Simulation summary

InF3 (R-3c) / PBE / lattice constant a 5.544 Å / lattice constant c 14.62 Å; vs lab value: a = 5.41, c = 14.377 Å (diffraction)
ZrHfCN (R3m), Ti replacing Zr, 1 in 7 / r2SCAN / lattice constant a 3.245 Å / lattice constant c 15.95 Å / mean distance from the doped site to its 6 nearest neighbours 2.273 Å / change in volume per atom -1.359 %
ordered MgS0.5Se0.5 (R3m) / r2SCAN / lattice constant a 4.096 Å / lattice constant c 40.19 Å
3R-WS2 / PBE+D3(BJ) / lattice constant a 3.157 Å / lattice constant c 18.12 Å; vs lab value: a = 3.162, c = 18.5 Å (3R)
WK2O4 (P-1), Mo replacing W, 1 in 4 / PBEsol / lattice constant a 6.096 Å / lattice constant b 6.877 Å / lattice constant c 7.524 Å / mean distance from the doped site to its 4 nearest neighbours 1.774 Å / change in volume per atom -0.338 %
RbH2PO4 (P21/m) / PBE / lattice constant a 4.937 Å / lattice constant b 6.256 Å / lattice constant c 7.617 Å / density 2.681 g/cm³ / mean distance to the nearest neighbour 1.464 Å / β of the conventional cell 106.1 °; vs lab value: RbH2PO4 (tetragonal, I-42d): density 2.8 g/cm³ (single crystal, 298 K)
LaB4C2 (Amm2), Cl substituting for C, 1 in 8 / PBE / lattice constant a 3.948 Å / lattice constant b 6.959 Å / lattice constant c 5.723 Å / mean distance from the doped site to its 4 nearest neighbours 2.608 Å / change in volume per atom 13.32 %
2H-SnS2 (P-3m1), Hf substituting for Sn, 1 in 9 / PBE+D3(BJ) / lattice constant a 3.662 Å / lattice constant c 5.820 Å / mean distance from the doped site to its 6 nearest neighbours 2.564 Å / change in volume per atom 0.069 %